Simulation summary

compound  space group  system  functional  remark  result  experiment
Li2ScYSe4  P2/m  -  r2SCAN+D3(BJ)  -  hole mass (harmonic mean over directions) 0.623 m_e  -
NaCuInGaTe₄  I-4  -  hybrid DFT (HSE06)  -  calculated band gap 1.34 eV  -
Mg₂PAt  I-42d  -  DFT (r2SCAN)  -  calculated band gap 2.20 eV  -
lanthanum cobalt germanide LaCoGe₃  I4mm  -  r2SCAN+rVV10  -  calculated band gap 0.00 eV  band gap = 0 eV (a metal, no gap)
cesium tin phosphide CsSnP  R3m  -  hybrid DFT (HSE06)  -  formation energy -0.33 eV per atom  -
intermetallic Fe₂PtPd  P4/mmm  +0.8% isotropic strain within the (001) plane  DFT (PBEsol)  -  lowest optical phonon at the zone centre (negative if imaginary) 112.6 cm⁻¹  -
intermetallic V₂WNb₂  R-3m  -  DFT (r2SCAN)  -  density of states within about 0.2 eV of the Fermi level 1.254 states/eV per atom; Drude plasma energy (mean over directions) 6.082 eV; Drude plasma energy (in the basal plane) 6.139 eV; Drude plasma energy (along c) 5.968 eV; resistivity times mean free path, ρλ (mean over directions) 6.062 10⁻¹⁶ Ω m²; resistivity times mean free path, ρλ (in the basal plane) 5.789 10⁻¹⁶ Ω m²  -
Sn₂Ge₉Si  P3m1  -  SevenNet-0 (machine-learned potential)  -  bulk modulus 44 GPa  -
magnesium mercury sulfide MgHg₂S₃  Cmc2₁  -  BLYP  -  hole mass (harmonic mean over directions) 0.283 m_e  -
BiSbSe₂Te  P2₁/m  under 3 GPa pressure  PET-OMAD-S+D3(BJ) (machine-learned potential)  without LO-TO splitting  highest zone-center phonon frequency 187 cm⁻¹  BiSbSe2Te (alloy, R-3m) at ambient pressure: highest zone-centre phonon = 186.6 cm⁻¹ (5 K, Raman)
cadmium phosphide CdP₂  Pna2₁  -  DFT (r2SCAN)  -  volume 23.4 Å³ per atom  volume = 23.07 Å³/atom (diffraction)
Cu2InGaW4O16  C2  -  MACE-MPA-0 (machine-learned potential)  -  shear modulus (Hill average) 38.68 GPa; Young's modulus (Hill average) 104.9 GPa; highest zone-centre vibration of the computed cell 788.3 cm⁻¹; energy of mixing from CuInW2O8 and CuGaW2O8 in the C2/c structure 5.706 meV/atom; Poisson's ratio (Hill average) 0.356; longitudinal speed of sound in a polycrystal 4.769 km/s  -
intermetallic Ru₂Cu  P-6m2  -  DFT (r2SCAN)  -  density of states within about 0.2 eV of the Fermi level 0.655 states/eV per atom; spin polarisation near the Fermi level 3.96 %; largest spin moment on one atom 0.996 μB  -
vanadium tantalum niobium carbide VTa₃Nb₂C₃  P3m1  -  DFT (r2SCAN)  doubtful  density of states within about 0.2 eV of the Fermi level 0.292 states/eV per atom  -
ScCuOTe  P4/nmm  -  DFT (r2SCAN)  without LO-TO splitting  highest zone-center phonon frequency 520 cm⁻¹  -
intermetallic Mg₄RhNi  I422  -  DFT (r2SCAN)  -  formation energy -0.26 eV per atom  -
Hg₄SeTe₃  I-42m  -  Stillinger-Weber (force field)  without LO-TO splitting  highest zone-center phonon frequency 200 cm⁻¹  -
CTe2  Pa-3  at 3 GPa  r2SCAN+D3(BJ)  without LO-TO splitting  highest zone-center phonon frequency 1109 cm⁻¹  -
Ba4MgZn3Al2  Cm  -  DFT (PBEsol)  -  bulk modulus 29 GPa  -
K2Zn2PAs  P-6m2  -  DFT (r2SCAN)  -  lattice constant a 4.138 Å; lattice constant c 10.20 Å; density 3.457 g/cm³; mean distance to the nearest neighbour 2.750 Å  -
intermetallic WRuCoCu  Pmmm  -  DFT (r2SCAN)  -  density 13.34 g/cm³; mean distance to the nearest neighbour 2.578 Å; lattice constant a 3.442 Å; lattice constant b 3.838 Å; lattice constant c 3.839 Å; mean distance from the Cu site to its 12 nearest neighbours 2.623 Å  -
intermetallic ZrTiMo  P3m1  -  DFT (r2SCAN)  -  resistivity times mean free path, ρλ (in the basal plane) 26.37 10⁻¹⁶ Ω m²; resistivity times mean free path, ρλ (along c) 6.437 10⁻¹⁶ Ω m²  -
In4GaN2Sb3  R3m  -  MS0  -  formation energy 0.24 eV per atom  -
silver cadmium lead sulfide Ag₂CdPbS₄  I-42m  -  DFT (LDA)  -  calculated band gap 0.00 eV  -
Cd₂HgSTe₂  Imm2  -  HISS  -  volume 31.3 Å³ per atom  -
PdGe  P213  -  DFT (PBEsol)  -  density 9.655 g/cm³; mean distance to the nearest neighbour 2.628 Å; lattice constant a 4.976 Å; mean distance from the Pd site to its 13 nearest neighbours 2.853 Å  -
calcium gold zinc germanide CaAuZn₂Ge  I4mm  -  DFT (r2SCAN)  -  resistivity at 300 K 12.9 μΩ cm  -
CuAgIn2Se2Te2  P1  +0.75% shear strain between [010] and [100]  DFT (PBEsol)  without LO-TO splitting  highest zone-center phonon frequency 201 cm⁻¹  -
Ag₃VS₂Se₂  Cmm2  -  hybrid DFT (HSE06)  -  calculated band gap 1.60 eV  -
Mg₂Ge₂P₃N  C2  -  hybrid DFT (HSE06)  -  calculated band gap 1.78 eV  -
intermetallic Pd₅In  P-6m2  -  DFT (PBEsol)  -  resistivity times mean free path, ρλ (in the basal plane) 8.659 10⁻¹⁶ Ω m²; resistivity times mean free path, ρλ (along c) 16.05 10⁻¹⁶ Ω m²; Poisson's ratio (Hill average) 0.401; longitudinal speed of sound in a polycrystal 4.329 km/s; transverse speed of sound in a polycrystal 1.761 km/s; elastic Debye temperature 237.7 K  -
D022 MoNi₃  -  -  RPA@PBEsol  doubtful: it includes the strain energy of another functional's geometry  formation energy -0.04 eV per atom  -